Computed values

[DFT-r2SCAN] MoTiFeSe₄ [Cm] (remark: the magnetic order is undecided): net spin moment = 0.00 μ_B/atom
[DFT-r2SCAN] Cd₂Sr₃As₄ [C2/m]: net spin moment = 0.00 μ_B/atom
[DFT-PBE] SnAuTi [F4̄3m]: net spin moment = 0.28 μ_B/atom
[r2SCAN+U] CrHgF₅ [C2/c]: net spin moment = 0.00 μ_B/atom
[DFT-r2SCAN] Mn₃As₂ [Pn3̄m]: net spin moment = 0.00 μ_B/atom; vs expt.: Mn3As2 (C2/m): saturation moment per atom 0.1938 μB (magnetometry)
[DFT-r2SCAN] Yb2ZrS4 [I4/mmm]: net spin moment = 0.00 μ_B/atom
[DFT-r2SCAN] CaSr₂F₆ [P3̄m1]: net spin moment = 0.00 μ_B/atom
[DFT-r2SCAN] Ru₂V₂C [P6₃/mmc]: net spin moment = 0.22 μ_B/atom
[DFT-r2SCAN] CsPdPb [P4/nmm]: net spin moment = 0.00 μ_B/atom
[DFT-r2SCAN] FGaT [P6₃/mmc]: net spin moment = 1.22 μ_B/atom; vs expt.: saturation moment per atom 0.8403 μB (single crystal, 3 K, vibrating sample magnetometry)
[DFT-r2SCAN] Ag₃KF₄ [Pm3̄m]: net spin moment = 0.00 μ_B/atom
[vdW-DF-cx] arsenic(III) sulfide [P31m]: net spin moment = 0.00 μ_B/atom